Computed values

DFT-LDA gives Bi on the As site (Bi_As) in enargite AsCu3S4 (1 out of 4) a calculated widest gap near the Fermi level of 0.940 eV and a calculated gap between filled and empty levels of 0.000 eV. As measured, undoped AsCu3S4 (Pmn21) has a band gap of 1.28 eV (powder, diffuse reflectance absorption edge).
r²SCANh predicts that Sn on the Hf site (Sn_Hf) (6-fold site) in GeHfN4Si (Cm) (1 out of 4) has a calculated widest gap near the Fermi level of 2.996 eV and a calculated gap between filled and empty levels of 2.996 eV.
HSE06 hybrid DFT gives a freestanding sheet of CrO6Pd2 (remark: doubtful) a calculated widest gap near the Fermi level of 1.628 eV.
MS0 predicts that the neutral Sb vacancy (V_Sb) (site 1 of 2) in Al8As5PSb2 (Cm) (calculated in a cell of 48 atoms) has a calculated widest gap near the Fermi level of 0.239 eV and a calculated gap between filled and empty levels of 0.239 eV.
r2SCAN meta-GGA predicts that Mg4SnSiO8 (P3m1) has a calculated widest gap near the Fermi level of 3.711 eV and a calculated gap between filled and empty levels of 3.711 eV.
DD-r²SCANH predicts that Ga substituting for Zn (site 3 of 3) in MgCd2Zn3Te6 (Pm) (1 in 12) has a calculated widest gap near the Fermi level of 1.012 eV and a largest spin moment on one atom of 0.201 μB.
rev-vdW-DF2 predicts that chalcopyrite zinc silicon diarsenide has a calculated widest gap near the Fermi level of 1.080 eV and a calculated gap between filled and empty levels of 1.080 eV. In the lab, it shows a band gap of 1.7 eV.
HSE06 hybrid DFT gives As on the P site (As_P) (site 1 of 2) in Al3P2Sb (P3m1) (1 out of 18) a calculated widest gap near the Fermi level of 0.969 eV and a calculated gap between filled and empty levels of 0.969 eV.
HSE06 hybrid DFT predicts that a neutral H interstitial defect (H_i) in Cd4Hg2Se5Te (P3m1) (calculated in a cell of 48 atoms) has a calculated widest gap near the Fermi level of 0.492 eV and a calculated gap between filled and empty levels of 0.000 eV.
DD-r²SCANH gives Cd4MgTe7Zn2 (Imm2) a calculated widest gap near the Fermi level of 2.027 eV and a calculated gap between filled and empty levels of 2.027 eV.
r²SCANh predicts that Cl on the C site (Cl_C) in Al4CO4 (aluminium tetraoxycarbide) (Cmc21) (1 out of 4) (remark: doubtful) has a calculated widest gap near the Fermi level of 1.607 eV.
HSE06 hybrid DFT gives CdO6Sr2Te (C2/m) a calculated widest gap near the Fermi level of 3.457 eV and a calculated gap between filled and empty levels of 3.457 eV. Measurements on CdO6Sr2Te (P21/c) find a band gap of 3.8 eV (powder, diffuse reflectance).
DFT (PBEsol) gives Hf substituting for Nb in KSrNb2O6F (Immm) (1 in 8) a calculated widest gap near the Fermi level of 1.943 eV and a calculated gap between filled and empty levels of 0.000 eV.
HSE06 hybrid DFT gives GaIn3N5Sc (R3m) a calculated widest gap near the Fermi level of 1.430 eV and a calculated gap between filled and empty levels of 1.430 eV.
N12-SX gives the neutral Te vacancy (V_Te) (site 3 of 3) in Ga7InSe5Te3 (P3m1) (calculated in a cell of 48 atoms) a calculated widest gap near the Fermi level of 0.971 eV and a calculated gap between filled and empty levels of 0.971 eV.
HSE06 hybrid DFT predicts that Mg8Cd8S4AsTe11 (C2) has a calculated widest gap near the Fermi level of 1.174 eV, a calculated gap between filled and empty levels of 0.752 eV and a largest spin moment on one atom of 0.321 μB.
LAK gives KSO4 (P-1) a calculated widest gap near the Fermi level of 4.772 eV and a calculated gap between filled and empty levels of 4.772 eV.
LC-ωPBE predicts that CaPbF6 (Fm-3m) has a calculated widest gap near the Fermi level of 11.82 eV and a calculated gap between filled and empty levels of 11.82 eV.
HSEsol gives Al2AsBP2 (I-4m2) a calculated widest gap near the Fermi level of 1.307 eV and a calculated gap between filled and empty levels of 1.307 eV.
HSE06 hybrid DFT predicts that Ba2CdO6Te (R-3) has a calculated widest gap near the Fermi level of 3.056 eV and a calculated gap between filled and empty levels of 3.056 eV. Experiment gives Ba2CdO6Te (I4/m) a band gap of 3.3 eV (powder, diffuse reflectance).
DFT (PBEsol) predicts that Hg on the Ag site (Hg_Ag) in AgNO3 (lunar caustic) (R-3c) (1 out of 6) (remark: doubtful: the moment doesn't fit the electron count, so bands are partly filled on this k-mesh) has a calculated widest gap near the Fermi level of 0.741 eV and a calculated gap between filled and empty levels of 0.000 eV.
DFT-LDA predicts that Ge7SSe2Te4 (Cm) has a calculated widest gap near the Fermi level of 0.350 eV and a calculated gap between filled and empty levels of 0.350 eV.
PBEsol0 gives the neutral O vacancy (V_O) (next to 3 Al) in Al2CdO6Sn (P-3m1) (calculated in a cell of 30 atoms) a calculated widest gap near the Fermi level of 1.230 eV and a calculated gap between filled and empty levels of 1.230 eV.
DFT (PBEsol) predicts that the neutral Se vacancy (V_Se) (site 2 of 2) in Pb5S2Se2Te (Cm) (calculated in a cell of 30 atoms) has a calculated widest gap near the Fermi level of 0.351 eV and a calculated gap between filled and empty levels of 0.351 eV.